DFT results

Within r2SCAN, Pb2Hg2SeTe3 (P-4m2) is found to have a formation energy of -0.2 eV atom⁻¹.
GeAs4S7 (P-3m1) was studied in PET-OMAD-S (machine-learned potential) (remark: doubtful: it includes the strain energy of another functional's geometry), where its formation energy equals -0.1 eV atom⁻¹.
Within SOGGA, Ba2GeO2S2 (No. 11) (remark: doubtful: it includes the strain energy of another functional's geometry) is found to have a formation energy of -2.0 eV atom⁻¹.
Within PET-OMat-S (machine-learned potential), Fe5WSi4 (No. 123) is found to have a formation energy of -0.4 eV atom⁻¹.
Within r2SCAN, Sc2CuAgO4 (P-6m2) is found to have a formation energy of -2.6 eV atom⁻¹.
Mg4Ge4Te3SSe4 (No. 1) was studied in r2SCAN, where its formation energy equals -0.6 eV atom⁻¹.
Within r2SCAN+SOC, Y4Si5Ge3 (No. 5) (remark: doubtful: it includes the strain energy of another functional's geometry) is found to have a formation energy of -0.6 eV atom⁻¹.
Within r2SCAN, Zr4RhCo (No. 97) is found to have a formation energy of -0.4 eV atom⁻¹.
Within PBEsol, YTi2Ge4 (No. 71) is found to have a formation energy of -0.6 eV atom⁻¹.
Within rev-vdW-DF2, SnSc2Te4 (No. 166) is found to have a formation energy of -0.4 eV atom⁻¹.
Experiment gives MnSb (P63/mmc) a formation enthalpy of -50 kJ/mol (298 K, thermochemical tables). Within SevenNet-l3i5 (machine-learned potential), MnSb (No. 63) is found to have a formation energy of 0.0 eV atom⁻¹.
In the lab, PtSn (P63/mmc) shows a formation enthalpy of -117 kJ/mol (give or take 0.022, at 298 K, by direct calorimetry). NiAs-type PtSn (No. 194) was studied in RPA@r2SCAN (remark: doubtful: it includes the strain energy of another functional's geometry), where its formation energy equals -0.6 eV atom⁻¹.